1. H8Co3P2O12 [P2_1/c]: r2SCAN+rVV10 heat of formation -1.54 eV/atom
2. Ruddlesden–Popper Sr3Ti2O7 [I4/mmm]: r²SCAN heat of formation -3.44 eV/atom
3. B-Ta2O5: GGA-PBEsol atomic volume 12.0 Å3/atom; vs observed: Ta2O5 (Pmmm): volume = 12.73 Å³/atom (diffraction)
4. Nb3Pt [Pm-3n], cell parameters taken from Hf3Pt: GGA-PBEsol mean density of states in a window of roughly ±0.2 eV centred on EF 1.456 states/eV per atom
5. Cs2CdTiO4 [I-4]: r2SCAN+D3(BJ) heat of formation -2.28 eV/atom
6. SbAlPAs [Cm]: r²SCAN heat of formation -0.13 eV/atom
7. VNi2Al [P4/mmm], +1% biaxial strain in the (001) plane: HISS mean density of states in a window of roughly ±0.2 eV centred on EF 0.498 states/eV per atom, avg. Fermi velocity vF 4.253 10⁵ m/s, E_strain 2.200 meV atom⁻¹, mean in-plane stress (negative in compression) 3.158 GPa
8. huanzalaite (MgWO4), [100] axis strained uniaxially by +0.75%: PET-OMAD-S+D3(BJ) (machine-learned potential) E_strain 0.288 meV atom⁻¹, tension-positive uniaxial stress 1.148 GPa
9. Pb2ZnF6 [I4/mmm]: LDA theoretical direct gap Eg,dir 4.024 eV
10. AlAsSe [P21/m]: M11-L theoretical direct gap Eg,dir 1.432 eV
11. BaGd2Te3 [C2/m]: PET-OMat-S (machine-learned potential) θD from the mean sound velocity 181.0 K
12. Mn2AlPt [P4/mmm]: LDA (remark: not the ground state) atomic volume 12.6 Å3/atom
13. MgHfPtZn [F-43m]: PET-OMat-S (machine-learned potential) atomic volume 17.2 Å3/atom
14. Ni2AuIn4 [R-3m]: WC mean density of states in a window of roughly ±0.2 eV centred on EF 0.487 states/eV per atom
15. CH2ClI [Pna21], +1% biaxial strain in the (001) plane: PBE0 theoretical electronic band gap 5.42 eV
16. Ag3Rh3Ir6Al4 [Cm], at 6 GPa: vdW-DF2 mean density of states in a window of roughly ±0.4 eV centred on EF 0.836 states/eV per atom